DFT results

At the r²SCAN level, a (010)-oriented surface of B₃NPAs (Cm) (7.4 Å thick) shows a surface energy per unit area of -0.1 J m⁻².

According to DSH, Hf substituting for W in hexagonal WO3 (P6/mmm) (16.7% Hf) (remark: doubtful: the moment doesn't fit the electron count, so bands are partly filled on this k-mesh) has a computed max. energy gap near E_F of 1.168 eV, a computed energy separation between the highest filled and lowest empty states of 0.000 eV, a total spin moment per cell of 0.998 μ_B and a maximum local spin moment of 0.272 μ_B. In experiments on WO3 (P6/mmm), the band gap is 2.81 eV (nanostructure, UV-vis diffuse reflectance).

According to GGA-PBEsol, neutral antisite copper on the silicon sublattice (CuSi) in LuCu₂Si₂ (I4/mmm) (25-site supercell, all Δμ = 0 relative to the elemental phases) has a formation energy E_f of 1.1 eV.

According to HSE06, an iron atom occupying a palladium lattice site (FePd) in YPdZn₄ (F4̄3m) (1-in-4 replacement) has an average DOS within approximately ±0.4 eV of the Fermi level of 0.322 states/eV per atom, an electron spin polarization in an energy window around E_F of 8.74 %, a total spin moment per cell of 1.356 μ_B and a maximum local spin moment of 3.093 μ_B.